Calculated properties

rhombohedral ordered Sn₀.₂₅Si₀.₂₅Ge₀.₅ (R3m) was studied in WC (remark: doubtful), where its density of states within about 0.2 eV of the Fermi energy equals 0.055 states/eV per atom.
tetragonal titania (P4₂/nmc) was studied in SevenNet-0 (machine-learned potential), where its atomic volume equals 10.1 Å³ per atom. Experiment gives TiO2 (P42/mnm) a volume of 10.39 Å³/atom (300 K, diffraction).